C2H5N5 (P21/c): calculated and measured properties

Volume: calculated: r2SCAN+rVV10 8.3 Å³/atom | experiment: 8.71 Å³/atom (293 K, diffraction)